First-principles data

* indium gallium arsenide In<sub>5</sub>GaAs<sub>6</sub> (No. 156): HSE06 calculated largest spacing between adjacent energy levels near the Fermi level 0.312 eV, calculated gap between the highest occupied and lowest unoccupied levels 0.312 eV
* strontium copper oxide SrCu<sub>2</sub>O<sub>2</sub> (No. 141): r2SCAN calculated largest spacing between adjacent energy levels near the Fermi level 2.122 eV, calculated gap between the highest occupied and lowest unoccupied levels 2.122 eV; vs measured: optical gap = 3.3 eV (tetragonal, direct, approximate)
* lanthanum copper indium oxide LaCu<sub>2</sub>InO<sub>4</sub> (No. 164), neutral Cu-on-La antisite (Cu<sub>La</sub>), 32 atoms per supercell: HSE06 calculated largest spacing between adjacent energy levels near the Fermi level 1.197 eV, calculated gap between the highest occupied and lowest unoccupied levels 1.197 eV, net magnetic moment of the simulation cell (spin only) 2 Bohr magnetons, largest on-site spin moment 0.941 Bohr magnetons
* epsilon-indium monoselenide, Fe-for-Se substitution (Fe<sub>Se</sub>) (site 1 of 2), sublattice concentration 1/16: rVV10 calculated largest spacing between adjacent energy levels near the Fermi level 0.332 eV, calculated gap between the highest occupied and lowest unoccupied levels 0.000 eV; vs measured: undoped InSe (P-6m2): band gap = 1.31 eV (4 K, near-band-edge photoluminescence peak)
* beryllium selenide (No. 129): r2SCAN+D4 calculated largest spacing between adjacent energy levels near the Fermi level 3.169 eV, calculated gap between the highest occupied and lowest unoccupied levels 3.169 eV; vs measured: BeSe (F-43m): band gap = 4.0 eV
* magnesium oxide (No. 225), Rh-for-Mg substitution (Rh<sub>Mg</sub>), sublattice concentration 1/27: LDA calculated largest spacing between adjacent energy levels near the Fermi level 1.312 eV, calculated gap between the highest occupied and lowest unoccupied levels 0.439 eV; vs measured: undoped MgO (rock-salt, Fm-3m): band gap = 7.8 eV (approximate)
* geikielite (magnesium titanate) (No. 148), Ga-for-Mg substitution (Ga<sub>Mg</sub>), sublattice concentration 1/8: DD-r2SCANH calculated largest spacing between adjacent energy levels near the Fermi level 4.863 eV, calculated gap between the highest occupied and lowest unoccupied levels 0.670 eV, net magnetic moment of the simulation cell (spin only) 1 Bohr magnetons, largest on-site spin moment 0.143 Bohr magnetons; vs measured: undoped MgTiO3 (R-3): band gap = 3.7 eV (298 K)
* TiSi<sub>2</sub>C<sub>3</sub> (No. 156), Ga-for-Ti substitution (Ga<sub>Ti</sub>), sublattice concentration 1/9: mBJ calculated largest spacing between adjacent energy levels near the Fermi level 1.751 eV, calculated gap between the highest occupied and lowest unoccupied levels 0.000 eV
* In2GaP3 (P21): PBEsol+D3(BJ) calculated largest spacing between adjacent energy levels near the Fermi level 0.942 eV, calculated gap between the highest occupied and lowest unoccupied levels 0.942 eV
* Ba2P7I (P21/m), neutral Ba vacancy (next to 1 I and 10 P), 40-atom cell: PBEsol calculated largest spacing between adjacent energy levels near the Fermi level 1.193 eV, calculated gap between the highest occupied and lowest unoccupied levels 0.000 eV
* lithium aluminum gallium oxide Li<sub>3</sub>AlGa<sub>2</sub>O<sub>6</sub> (No. 12), neutral Al-on-Ga antisite (Al<sub>Ga</sub>), 36 atoms per supercell: GW (G0W0@PBEsol) calculated largest spacing between adjacent energy levels near the Fermi level 7.018 eV, calculated gap between the highest occupied and lowest unoccupied levels 7.018 eV
* Ag<sub>3</sub>NO<sub>3</sub>Se (No. 161), Pt-for-Ag substitution (Pt<sub>Ag</sub>), sublattice concentration 1/12: rev-vdW-DF2 calculated largest spacing between adjacent energy levels near the Fermi level 0.403 eV, calculated gap between the highest occupied and lowest unoccupied levels 0.000 eV
* alpha-PbO2-type GeO2 (Pbcn): HSE06 calculated largest spacing between adjacent energy levels near the Fermi level 3.989 eV, calculated gap between the highest occupied and lowest unoccupied levels 3.989 eV; vs measured: GeO2 (rutile, P42/mnm): band gap = 4.68 eV (10 K, optical absorption)
* LaScTl2Se4 (P2/m), Cd substituting for Tl (site 2 of 2), 1 in 8: HSE06+SOC (remark: doubtful: a hybrid seldom loses a moment, so this one has probably kept a false state from its start) calculated largest spacing between adjacent energy levels near the Fermi level 0.996 eV, calculated gap between the highest occupied and lowest unoccupied levels 0.000 eV, net magnetic moment of the simulation cell (spin only) 0.000 Bohr magnetons, largest on-site spin moment 0.000 Bohr magnetons
* perovskite YTiO<sub>3</sub> (No. 62), S-for-O substitution (S<sub>O</sub>) (4-fold site), sublattice concentration 1/24: HSE06 (remark: doubtful) calculated largest spacing between adjacent energy levels near the Fermi level 2.078 eV; vs measured: undoped YTiO3 (perovskite, Pnma): band gap = 1.0 eV (Mott insulator)
* thallium aluminum molybdate (No. 164), neutral Mo vacancy (V<sub>Mo</sub>), 36 atoms per supercell: GW (G0W0@r2SCAN) calculated largest spacing between adjacent energy levels near the Fermi level 2.930 eV, calculated gap between the highest occupied and lowest unoccupied levels 2.930 eV
* In<sub>3</sub>Ga<sub>3</sub>PAs<sub>5</sub> (No. 6), Sn-for-In substitution (Sn<sub>In</sub>) (next to 2 As and 2 P), sublattice concentration 1/6: HSE06 calculated largest spacing between adjacent energy levels near the Fermi level 0.473 eV, calculated gap between the highest occupied and lowest unoccupied levels 0.000 eV
* Ga2Al2PAs3 (Pmm2), Sb substituting for As (site 1 of 2), 1 in 12: N12-SX calculated largest spacing between adjacent energy levels near the Fermi level 1.861 eV, calculated gap between the highest occupied and lowest unoccupied levels 1.861 eV
* ordered Ga<sub>0.75</sub>Al<sub>0.25</sub>BN<sub>2</sub> (No. 8), neutral Ga vacancy (V<sub>Ga</sub>) (site 1 of 2), 32 atoms per supercell: r2SCAN+rVV10 calculated largest spacing between adjacent energy levels near the Fermi level 0.880 eV, calculated gap between the highest occupied and lowest unoccupied levels 0.501 eV
* ordered ZnSn<sub>0.5</sub>Si<sub>0.5</sub>O<sub>3</sub> (No. 5), Bi-for-Sn substitution (Bi<sub>Sn</sub>), sublattice concentration 1/4: SCAN0 (remark: doubtful) calculated largest spacing between adjacent energy levels near the Fermi level 2.287 eV
* zirconium tin sulfide Zr<sub>2</sub>SnS<sub>6</sub> (No. 164), neutral Sn-on-S antisite (Sn<sub>S</sub>) (site 2 of 3), 36 atoms per supercell: B3PW91 (remark: doubtful) calculated largest spacing between adjacent energy levels near the Fermi level 0.919 eV, calculated gap between the highest occupied and lowest unoccupied levels 0.919 eV
* lithium chloride (No. 194), neutral interstitial H (H<sub>i</sub>), 48 atoms per supercell: vdW-DF-cx calculated largest spacing between adjacent energy levels near the Fermi level 2.942 eV, calculated gap between the highest occupied and lowest unoccupied levels 1.643 eV; vs measured: undoped LiCl (NaCl structure, Fm-3m): band gap = 9.5 eV (approximate value)
* sodium lithium scandium chloride Na<sub>2</sub>LiScCl<sub>6</sub> (No. 146), Sr-for-Na substitution (Sr<sub>Na</sub>) (site 2 of 2), sublattice concentration 1/6: r2SCAN+rVV10 calculated largest spacing between adjacent energy levels near the Fermi level 4.608 eV, calculated gap between the highest occupied and lowest unoccupied levels 0.000 eV
* Sr<sub>2</sub>H<sub>3</sub>NO<sub>6</sub> (No. 189): HSE06 calculated largest spacing between adjacent energy levels near the Fermi level 4.969 eV, calculated gap between the highest occupied and lowest unoccupied levels 4.969 eV